Formula; Symmetry; measured; Functional; Remark; Result
CaO; -; longitudinal speed of sound 8.211 km/s (rock salt, single crystal, 298 K, Hill average from single-crystal constants, ultrasonic pulse), transverse speed of sound 4.92 km/s (rock salt, 298 K, Hill average of single-crystal constants, ultrasonic pulse), Debye temperature 680 K; DFT (r2SCAN); -; "longitudinal sound speed 8.19 km/s; transverse sound speed c_T 4.93 km/s; Debye temperature 677 K"
CuInTe2; I-42d, No. 122; Young's modulus 64 GPa (chalcopyrite, ultrasound), Poisson's ratio 0.313; r²SCAN+rVV10; -; "effective isotropic shear modulus μ 21.7 GPa; aggregate Young's modulus 57.1 GPa; orientation-averaged Poisson's ratio 0.317; c11 70.1 GPa; c12 43.7 GPa; c13 42.9 GPa"
half-Heusler LaPdBi; -; -; vdW-DF-cx; -; incompressibility 80 GPa
Tl2Hg3Te4; C2/c; optical gap 0.9 eV (at an unstated temperature); HSEsol; -; computed direct band gap 1.15 eV
filled skutterudite CeOs4P12; -; -; hybrid DFT (HSE06); in its own antiferromagnetic order; net spin moment 0.00 μ_B/atom
Nb2CAs MAX phase; -; -; OFR2; without LO-TO splitting; highest-frequency Γ mode without LO–TO splitting 605 1/cm
Mg7Si4O14(OH)2; C2; Mg1.75SiH0.5O4 (alloy, hydrous wadsleyite, Imma): bulk modulus 153 GPa (single crystal, 298 K, K0' fixed at 4, X-ray diffraction); r²SCAN+D3; -; incompressibility 152 GPa
Fe2GeO4; Fd-3m, No. 227; optical gap 2.3 eV (spinel, single crystal, approximate, optical absorption edge); B3LYP; -; computed direct band gap 2.45 eV
NdTe2; P4/nmm; volume 29.30 Å³/atom (diffraction); LAK; -; mean atomic volume 32.7 Å³/atom
MnSiO3 clinopyroxene; -; -; r²SCAN+D3; D3 may have made this false; "c33 127 GPa; c44 55.8 GPa; c66 54.8 GPa"
L12 Fe3Pt; Pm-3m; a = 3.73 Å (L1_2 cubic); hybrid DFT (HSE06); -; unit-cell edge length a 3.779 Å
Li2GeO3; Cmc21, No. 36; a = 9.634, b = 5.481, c = 4.843 Å (diffraction, on the paper's own axes); DFT (PBEsol); -; "unit-cell edge length a 9.609 Å; lattice parameter b 5.463 Å; c-axis lattice parameter 4.854 Å"
CdI2-type VCl2; -; a = 3.6 Å; HSE06+D3; -; "unit-cell edge length a 3.543 Å; c-axis lattice parameter 5.687 Å"
monoclinic Fe4Al13; -; -; vdW-DF-cx; -; m_spin(Fe) 0.00 μ_B
Cu2MnAl Heusler alloy; Fm-3m, No. 225; ordered moment 4 μB (Heusler, for Mn); r²SCANh; -; m_spin(Mn) 3.88 μ_B
portlandite (Ca(OH)2); -; bulk modulus 32.4 GPa (trigonal portlandite (brucite group), single crystal, Brillouin spectroscopy); RPBE, Reuss's bound, as under hydrostatic pressure; -; incompressibility 4 GPa
Zn2In2S5; R3m; volume 22.00 Å³/atom (diffraction); BEEF-vdW; -; mean atomic volume 23.2 Å³/atom
monoclinic NaSbS2; C2/c, No. 15; NaSbS2 (P-1): volume 23.95 Å³/atom (diffraction); hybrid DFT (HSE06); -; mean atomic volume 24.6 Å³/atom
BeTe; F-43m; -; LAK; -; "c33 101 GPa; c44 53.0 GPa; c66 53.0 GPa"
rock-salt BaS; -; bulk modulus 55.6 GPa; r²SCANh; -; incompressibility 45 GPa
InTe; Fm-3m, No. 225; InTe (I4/mcm): formation enthalpy -17.2 kcal/mol, or -0.373 eV/atom (298 K); r²SCAN+D3; -; heat of formation -0.39 eV atom⁻¹
TlBiS2; R-3m, No. 166; -; DFT (PBEsol); -; heat of formation -0.42 eV atom⁻¹
CdCl2-type NiI2; -; formation enthalpy -22.4 kcal/mol (298 K); r²SCAN0; -; heat of formation -0.80 eV atom⁻¹
alpha-ThC2; C2/c; formation enthalpy -117 kJ/mol (α, monoclinic); DFT (r2SCAN); -; heat of formation -0.39 eV atom⁻¹